formula & symmetry & case & functional & remark & result & experiment \\
\hline
Y2Mo2C3 & C2/m & - & r²SCAN & - & cell length a 11.76 Å; b-axis lattice constant 3.345 Å; c lattice constant 5.729 Å; density ρ 6.478 g/cm^3; average distance from each atom to its closest neighbor 2.181 Å; β angle of the conventional unit cell 112.6 deg & - \\
NaP3O8 & C2/m & -2% uniaxial strain along [001] & HSE & - & maximum first-shell bond length around phosphorus 1.696 Å & - \\
CdGa2S2Se2 & P1 & - & HSE & - & compression modulus 39 GPa & - \\
CaMgF4 & Cmcm & - & HSE & - & computed smallest valence-to-conduction band gap at the same k-point 8.185 eV & - \\
YGa3 & I4/mmm & - & optB88-vdW & doubtful: it includes the strain energy of another functional's geometry & formation enthalpy -0.48 eV/atom & - \\
MoH3F3 & R3m & pressurized to 12 GPa & HSE06+D3 & - & computed electronic band gap 4.40 eV & - \\
C2N4O4S3 & C2/c & - & r²SCAN+D3(BJ) & - & computed smallest valence-to-conduction band gap at the same k-point 1.942 eV & - \\
AlB2-type TaB2 & - & uniaxial [11-20] strain of +3.6% & GGA-PBEsol & - & volume 9.2 A^3/atom & unstrained TaB2 (P6/mmm): volume = 8.81 Å³/atom (diffraction) \\
Cs4TlAs3 & Pmm2 & - & PET-MAD-S 1.6 (machine-learned potential) & without LO-TO splitting & highest Γ-point phonon frequency 184 1/cm & - \\
C22H32Te4 & P-1 & - & r²SCAN+D3(BJ) & - & hole conductivity effective mass (directional harmonic mean) 1.119 m0; VRH shear modulus G 4.34 GPa; Hill Young's modulus EH 11.40 GPa; Poisson's ratio (Hill) 0.313 & - \\
Na2LiCoH6 & Fm-3m & - & GGA-PBEsol & - & Poisson's ratio (Hill) 0.174; longitudinal sound velocity vl (polycrystalline) 6.333 km s⁻¹; transverse sound velocity vt of the polycrystalline aggregate 3.979 km s⁻¹; ΘD (elastic) 639.6 K & - \\
Zr3TiS2Se6 & C2/m & - & r²SCAN+D3(BJ) & - & formation enthalpy -1.57 eV/atom & - \\
In2O3 & C2/m & biaxial ε∥ = +3%, (001) plane & r²SCAN & - & computed electronic band gap 1.16 eV & unstrained In2O3 (cubic, Ia-3): band gap = 2.6 eV (indirect, forbidden) \\
KAg3ZrSe2S2 & Cmm2 & biaxial ε∥ = +1%, (001) plane & HSE & - & electron band mass 0.33 m0 & - \\
Ir5Ni3 & I-4m2 & -1.6% biaxial strain in the (001) plane & HSE & - & electronic density of states near the Fermi level (within about 0.2 eV) 0.914 states/eV per atom; ΔE vs. the undeformed cell 10.15 meV/atom; direction-averaged in-plane stress σip (positive for tension) -8.425 GPa & - \\
C6H11AuCl2S3 & P212121 & uniaxial [001] strain of -1% & HSE06+D3 & - & computed smallest valence-to-conduction band gap at the same k-point 4.703 eV; hole conductivity effective mass (directional harmonic mean) 4.781 m0 & - \\
Ag3Cu2NiSn2 & R3m & - & LDA & - & volume 15.5 A^3/atom & - \\
Ir2RhCo4Ni & P4/mmm & - & rVV10 & doubtful & VRH shear modulus G 111.5 GPa; Hill Young's modulus EH 278.9 GPa; single-crystal elastic constant C11 294.1 GPa; single-crystal elastic constant C12 138.4 GPa; single-crystal elastic constant C13 136.8 GPa; single-crystal elastic constant C33 268.1 GPa & - \\
ordered In0.25Al0.75S & P63mc & under biaxial strain of +3% in the (0001) plane, other dimensions fixed & N12-SX & - & computed electronic band gap 2.19 eV & - \\
Pt5Ni7 & P2 & - & MACE-MPA-0 (machine-learned potential) & - & volume 13.1 A^3/atom & - \\
BaSc4Ga5 & P4/mmm & - & AM05 & doubtful & electronic density of states near the Fermi level (within about 0.2 eV) 0.558 states/eV per atom & - \\
MgSc2Ru & P4/mmm & - & r²SCAN & - & ΘD (elastic) 366.0 K & - \\
cubic perovskite LaScO3 & Pm-3m & - & r²SCAN & - & computed electronic band gap 3.26 eV & LaScO3 (Pnma): band gap = 6.0 eV (onset of optical conductivity) \\
MnNi2 & C2/m & +1.5% uniaxial strain along [010] & r²SCAN & - & volume 11.5 A^3/atom & - \\
MnCoLi2 & P4/mmm & - & HSE & doubtful & wavenumber of the lowest-lying optical phonon at the Brillouin zone centre (negative if imaginary) 149.0 1/cm & - \\
ZrNiSi & P-62m & - & GGA-PBEsol & - & volume 14.6 A^3/atom & - \\
Hf2BiAs & R-3m & - & SCAN+rVV10 & - & volume 21.9 A^3/atom & - \\
Zr3InN & Pm-3m & - & GGA-PBEsol & - & volume 17.7 A^3/atom & - \\
LuHfIn & P4/nmm & - & r²SCAN & - & electronic density of states near the Fermi level (within about 0.2 eV) 0.751 states/eV per atom & - \\
TiNi2Al5 & I4/mmm & - & BLYP & - & volume 14.6 A^3/atom & - \\
LiSb3O4Cl2 & Amm2 & - & SevenNet-l3i5+D3(BJ) (machine-learned potential) & - & VRH shear modulus G 22.76 GPa; Hill Young's modulus EH 60.13 GPa; Poisson's ratio (Hill) 0.321; longitudinal sound velocity vl (polycrystalline) 4.067 km s⁻¹; transverse sound velocity vt of the polycrystalline aggregate 2.089 km s⁻¹; ΘD (elastic) 275.6 K & - \\
YLuAl2O6 & P-3m1 & - & r²SCAN & - & onset of the high-absorption region (α ≥ 10/μm) 5.814 eV; R(589 nm) 9.857 %; optical constant n at 589 nm 1.915; extinction coefficient k at 589 nm 0.000; optical constant n at 193 nm 2.417; extinction coefficient k at 193 nm 0.351 & - \\